Cu5In2Sn (space group I4/mmm) (constrained to the Ag5In2Sn lattice) was studied in DFT (r2SCAN) (remark: doubtful), where its density of states within about 0.2 eV of the Fermi level equals 0.364 states/eV per atom.
Within hybrid DFT (HSE06), CoMgMnPt (space group P-42m) (+2% (100) biaxial strain, out-of-plane dimension fixed) is found to have a density of states within about 0.4 eV of the Fermi level of 0.384 states/eV per atom, a spin polarisation near the Fermi level of -34.09 %, a largest spin moment on one atom of 4.310 μB, an energy relative to the unstrained cell of 8.027 meV/atom and a mean in-plane stress, positive in tension of 4.031 GPa.
ReS2Se2Sn (space group C2/m) was studied in r²SCAN+rVV10, where its density equals 6.273 g/cm³, its mean distance to the nearest neighbour equals 2.502 Å, its lattice constant a equals 13.28 Å, its lattice constant b equals 3.633 Å, its lattice constant c equals 6.482 Å and its β of the conventional cell equals 116.9 °.
Ag5Ni (space group Cmmm) was studied in SevenNet-l3i5 (machine-learned potential), where its formation energy equals 0.13 eV per atom.
Within TASK, CoNi3Pt4Si4 (space group Pm) is found to have a density of states within about 0.4 eV of the Fermi level of 0.263 states/eV per atom.
Fe4Al3 (space group I4/mmm) was studied in DFT-PBEsol, where its density of states within about 0.2 eV of the Fermi level equals 0.678 states/eV per atom, its spin polarisation near the Fermi level equals -21.21 % and its largest spin moment on one atom equals 2.077 μB.
F6NiOs (space group R-3) was studied in DFT (r2SCAN), where its formation energy equals -1.96 eV per atom.
Within r²SCAN+rVV10, Mn5CoNi (space group R3m) (-1% biaxial strain in the (0001) plane) is found to have a volume of 10.1 Å³ per atom.
Within DFT (LDA), BCdLiN2 (space group I-4m2) (constrained to the LiMgBN2 lattice) is found to have a mean electron effective mass of 0.48 electron masses.
CoCu5 (space group P2/m) was studied in MACE-MPA-0 (machine-learned potential), where its formation energy equals 0.08 eV per atom.
Within DFT (LDA), LiIrS2 (space group P-3m1) is found to have an elastic constant C13 of 41.38 GPa, an elastic constant C33 of 93.47 GPa, an elastic constant C44 of 34.83 GPa, a Poisson's ratio (Hill average) of 0.259, a longitudinal speed of sound in a polycrystal of 4.542 km/s and a transverse speed of sound in a polycrystal of 2.589 km/s.
Within hybrid DFT (HSE06), HgK2SiTe4 (space group I-42m) ([001] axis strained uniaxially by -0.75%) is found to have a volume of 33.9 Å³ per atom.
Ag2CdGeSTe3 (space group Cm) (Cm site ordering, fraction of unlike pairs = 50%) was studied in DFT-PBEsol, where its energy relative to the P1 order with 67% unlike pairs equals 3.973 meV/atom.
Within DFT (r2SCAN), HgPbTe4Zn2 (space group P3m1) is found to have a volume of 34.4 Å³ per atom.
Li2PbSn3Te6 (space group C2/m) (constrained to the Li2Sn3GeTe6 lattice) was studied in DFT-PBEsol, where its density of states within about 0.4 eV of the Fermi level equals 0.327 states/eV per atom.
Cl6NaZr2 (space group P-31m) was studied in SevenNet-0 (machine-learned potential), where its lowest optical phonon at the zone centre (negative if imaginary) equals -51.50 cm⁻¹.
C2H4S2 (space group Pna21) (at 3 GPa) was studied in r²SCAN+D4, where its volume equals 11.3 Å³ per atom.
Within PBE0, Hf2O8Pb2Zr (space group C2/m) is found to have a computed band gap of 5.23 eV.
Within rev-vdW-DF2, Nb2S5Se3V2 (space group P3m1) (at a pressure of 3 GPa) is found to have a density of states within about 0.4 eV of the Fermi level of 0.601 states/eV per atom, a spin polarisation near the Fermi level of 4.59 % and a largest spin moment on one atom of 0.545 μB.
cubic Br3CsPb (space group Pm-3m) ([001] axis strained uniaxially by -3%) was studied in PET-OMAD-S (machine-learned potential), where its energy relative to the unstrained cell equals 6.358 meV/atom and its uniaxial stress, positive in tension equals -1.769 GPa.
Within DFT-PBEsol, Al3Ga2InN6 (space group P3m1) ((0001) biaxial strain, ε = -1.5%) (remark: doubtful) is found to have a mean electronic relative permittivity of 5.578 and a long-wavelength refractive index (mean over directions) of 2.362.
O6SbScZn2 (space group R3) was studied in DFT-PBEsol, where its mean electron effective mass equals 0.31 electron masses.
Ga2GeIn2Se6Sn (space group Amm2) (+2.25% (001) biaxial strain, out-of-plane dimension fixed) was studied in HSE12s, where its computed band gap equals 0.00 eV.
NiTeTl (space group C2/m) was studied in HISS, where its density of states within about 0.2 eV of the Fermi level equals 0.237 states/eV per atom.
Within r²SCAN+D3(BJ), O (space group P42/mnm) (at 1.5 GPa) (remark: doubtful: two programs disagree under rVV10) is found to have a volume of 14.8 Å³ per atom.
Within HSE06+BSE, beta-Al2O5Ti (space group Cmcm) ([001] axis strained uniaxially by +2%) is found to have a binding energy of the lowest direct exciton of 1.030 eV, an energy of the lowest bright exciton of 4.009 eV and a refractive index at 589 nm with excitons of 2.054. Measurements on unstrained Al2O5Ti (Cmcm) find a refractive index of 2.06 (at 589 nm, greatest principal value).
Ge2RuZr2 (space group P4/mbm) ([110] axis strained uniaxially by -1%) was studied in DFT-PBEsol, where its density of states within about 0.2 eV of the Fermi level equals 0.331 states/eV per atom, its energy relative to the unstrained cell equals 1.449 meV/atom and its uniaxial stress, positive in tension equals -2.755 GPa.
Mg2Se4Sn (space group I-42m) was studied in PET-MAD-S 1.6+D3(BJ) (machine-learned potential), where its shear modulus (Hill average) equals 14.55 GPa, its Young's modulus (Hill average) equals 37.57 GPa, its elastic constant C11 equals 40.79 GPa, its elastic constant C12 equals 18.67 GPa, its elastic constant C13 equals 28.00 GPa and its elastic constant C33 equals 44.00 GPa.
AuBiSn (space group P-43m) was studied in LAK, where its formation energy equals 0.12 eV per atom.
Within hybrid DFT (HSE06), InNZr2 (space group P6_3/mmc) ((0001) biaxial strain, ε = -1.6%) is found to have a volume of 17.0 Å³ per atom.
Within PET-OMAD-S (machine-learned potential), Au4Zr (space group I4/m) is found to have a formation energy of -0.47 eV per atom.
Within MACE-MPA-0+D3(BJ) (machine-learned potential), C5H4O3 (space group P2_1/c) (at a pressure of 2 GPa) is found to have a volume of 9.4 Å³ per atom. Experiment gives C5H4O3 (P21/c) at ambient pressure a volume of 10.32 Å³/atom (293 K, diffraction).